Computed values

At the hybrid DFT (HSE06) level, ordered GaSb₀.₅P₀.₅ (space group I-42d, no. 122) shows a magnetic moment of 0.0 μB per atom. At the r²SCAN+U level, monocalcium ferrite (space group Cmcm, no. 63) shows a bulk modulus K of 178 GPa. When CaFe2O4 (Pnma) is measured, the bulk modulus is 159 GPa (single crystal, single-crystal X-ray diffraction under pressure). At the an optimally tuned hybrid with spin-orbit coupling level, AgAlP2Se6 (space group C2) shows a computed bandgap of 2.3 eV. Measurements on AgAlP2Se6 (monoclinic) find a band gap of 2.42 eV. According to r²SCANh, Al₁₅C₈SbS₈ (space group C2, no. 5) has a magnetic moment of 0.0 μB per atom. According to r²SCAN, against HSE06's band edges, beryllium at an interstitial site (Beᵢ) in wurtzite cadmium(II) telluride (space group P6₃mc, no. 186) has an EC − ED of 0.15 eV and a min(ET − EV, EC − ET) for the deepest defect level of 0.15 eV. At the DFT (r2SCAN) level, the Sc-Mn-Al compound ScMn₂Al₅ (space group I4/mmm, no. 139) shows a bulk modulus K of 85 GPa. According to DFT (r2SCAN), thulium nitride (Tm₂N) (space group R-3m, no. 166) has a bulk modulus K of 90 GPa. At the RPBE level, the (-113) surface plane of Fe-Co compound Fe₂Co₁₃ (space group P-1, no. 2) shows a RPBE adsorption energy of O of -0.334 eV. According to DFT (r2SCAN), the V-Ni-Ir compound VNi₂Ir (space group I4/mmm, no. 139) has a mass per unit volume of 12.46 g cm⁻³, an E_compound − E_competing phases of 49 meV per atom, an atomization energy per atom of 5.56 eV/atom and a DOS(EF) of 0.95 per eV per atom. At the DFT (r2SCAN) level, the Ce-Cu-In compound CeCu₂In (space group Fm-3m, no. 225) shows a mass per unit volume of 8.28 g cm⁻³, an E_compound − E_competing phases of 32 meV per atom, an atomization energy per atom of 3.83 eV/atom and a DOS(EF) of 0.82 per eV per atom. According to DFT (r2SCAN), CrB-type ThIr has a spin polarization of the current (negative for minority spin) of 0.00 %, an ωp,min over all directions of 4.96 eV, a maximum plasma frequency over all directions of 6.27 eV, a resistivity–mean free path product of 11.3 10⁻¹⁶ Ω m², a best-axis resistivity scaling figure of merit ρ0 × λ of 9.3 10⁻¹⁶ Ω m² and a (ρλ)_max (worst axis) of 14.3 10⁻¹⁶ Ω m². At the HSE06 (on a learned potential's structures, which DFT didn't relax again where its forces were small, with any size correction from that potential's own relaxations, and in HSE06's lattice) level, perovskite calcium metastannate shows a HSE06 diffusion barrier for interstitial copper along the most favourable path of 0.539 eV. At the an optimally tuned hybrid with spin-orbit coupling level, La₃SbSe₆ (space group Cmc2₁, no. 36) shows a computed bandgap of 1.9 eV. At the r²SCAN+rVV10 level, BiSc₃(BO₃)₄ (space group R32, no. 155) shows a mass per unit volume of 4.41 g cm⁻³, an E_compound − E_competing phases of 5 meV per atom and an atomization energy per atom of 6.70 eV/atom. At the DFT (r2SCAN) level, lithium at an interstitial site (Liᵢ) in antiperovskite Sc₃InN shows a binding energy (BE) of one additional Li atom of -3.22 eV, an insertion voltage V_ins (one Li atom added) of -3.22 V, a volume change on inserting one Li atom of 11.3 Å³ and a change in total magnetic moment of the cell on adding one Li atom of 0.00 Bohr magnetons. At the a learned potential, on slabs that it relaxed and DFT didn't level, the Sm-Au-Hg compound Sm₂Au₂Hg (space group P4/mbm, no. 127) (face: (0 0 1)) shows a weighted surface energy ⟨γ⟩ from the Wulff construction (slabs optimised with an ML potential, not with DFT) of 1.07 J/m2, a Wulff area fraction of the main facet family from slabs relaxed with a machine-learning potential but not with DFT of 30 %, a flatness of the equilibrium crystal shape from slabs relaxed with a machine-learning potential rather than DFT of 1.03, a Wulff shape elongation (MLIP-relaxed slabs, no DFT relaxation) of 1, an equilibrium morphology sphericity (slabs optimised by ML potential, not by DFT) of 0.97 and a relative area of the {001} form in the equilibrium morphology (slabs optimised with a machine-learning force field, not by DFT) of 0.60 %. At the derived from a search for surface states (r²SCAN) level, spinel zinc indate (space group Fd-3m, no. 227) shows a surface band gap as a percentage of the bulk gap at the semi-local level of 84 %. At the DFT (PBEsol) level, the (211) surface plane of sodium boride (NaB₆) (space group Pm-3m, no. 221) shows a work function φ of 4.5 eV. At the DFT (r2SCAN) level, orthorhombic platinum monosilicide shows an enthalpy of formation of -0.7 eV/atom. In experiments on it, the formation enthalpy is -120 kJ/mol (298.15 K). At the DFT (r2SCAN) level, interstitial B in TiW3 (space group Fm-3m) shows a binding energy (BE) of one additional B atom of -0.78 eV, a volume change on inserting one B atom of 9.4 Å³ and a change in total magnetic moment of the cell on adding one B atom of 0.00 Bohr magnetons. According to r²SCAN+rVV10, copper mercury sulfide (Cu₂Hg₃S₄) (space group Pbcn, no. 60) has an average volume per atom of 22 Å^3/atom. At the DFT (r2SCAN) level, Lu₄GeSe₃ (space group I4/mmm, no. 139) shows an average volume per atom of 23 Å^3/atom. At the DFT (r2SCAN) level, the (221) surface plane of Mg-Hf compound MgHf₃ (space group Pm-3m, no. 221) shows a work function φ of 3.8 eV. At the DFT (r2SCAN) level, Ir7In (space group Fm-3m) shows a magnetic moment of 0.0 μB per atom.